{"formula": "alpha-quartz SiO2", "xc": "r2SCAN", "remark": "without LO-TO splitting", "highest phonon wavenumber at q = 0 (without LO–TO splitting) [cm-1]": 1164, "expt.": "highest zone-centre phonon = 1157 cm⁻¹ (1.5 K, infrared reflectivity fit)"}